Simulation summary

Crystal; Space group; Case; Theory; Result; observed
RaAs2O6; P-31m; +1.6% [1-100] uniaxial strain; HSE06+BSE; "binding energy of the lowest direct exciton 0.716 eV; refractive index at 589 nm with excitons 1.945"; -
Ba4Si2N4Br2ICl; P1; -; HSE06+BSE; binding energy of the lowest direct exciton 1.282 eV; -
magnesium carbodiimide (MgCN2); R-3m; -; G0W0+BSE; "binding energy of the lowest direct exciton 1.426 eV; refractive index at 589 nm with excitons 1.891"; -
Si4H11NO2Te; Pmn21; -; HSE06+BSE; "binding energy of the lowest direct exciton 1.632 eV; energy of the lowest bright exciton 2.892 eV"; -
PN2Cl5; P1; -; G0W0+BSE; "binding energy of the lowest direct exciton 3.043 eV; energy of the lowest bright exciton 5.006 eV; refractive index at 589 nm with excitons 1.536"; -
CCl3F3Ge; C2/m; +3% [100] uniaxial strain; G0W0+BSE; "binding energy of the lowest direct exciton 2.936 eV; energy of the lowest bright exciton 6.222 eV; refractive index at 589 nm with excitons 1.529"; -
urea (CH4N2O); P-421m; -; G0W0+BSE; "binding energy of the lowest direct exciton 2.462 eV; energy of the lowest bright exciton 7.012 eV; refractive index at 589 nm with excitons 1.602"; refractive index 1.484 (at 589 nm, in the basal plane, mineralogical optical data)
C3H12BN; R3m; at 3 GPa; G0W0+BSE; "binding energy of the lowest direct exciton 1.700 eV; energy of the lowest bright exciton 8.006 eV; refractive index at 589 nm with excitons 1.639"; -
KAgC2N2; R-3m; -; HSE06+BSE; "binding energy of the lowest direct exciton 1.719 eV; energy of the lowest bright exciton 2.998 eV; onset of strong absorption (10 per μm) 2.825 eV; reflectance at 589 nm 8.336 %; refractive index at 589 nm 1.812"; KAgC2N2 (P-31c): refractive index 1.63 (at 589 nm, along c, 298 K)
Tl2SnF2Cl4; C2/m; +2% equibiaxial strain in (001), other strain components zero; HSE06+BSE; "binding energy of the lowest direct exciton 1.073 eV; energy of the lowest bright exciton 3.715 eV; refractive index at 589 nm with excitons 2.094"; -
scheelite zirconium orthogermanate; -; strained +2.25% in shear between [100] and [001]; HSE06+BSE; "binding energy of the lowest direct exciton 0.493 eV; energy of the lowest bright exciton 5.453 eV; refractive index at 589 nm with excitons 2.187"; -
TlInCl6; C2; -1.2% biaxial strain in the (001) plane; HSE06+BSE; "binding energy of the lowest direct exciton 1.350 eV; energy of the lowest bright exciton 2.756 eV"; -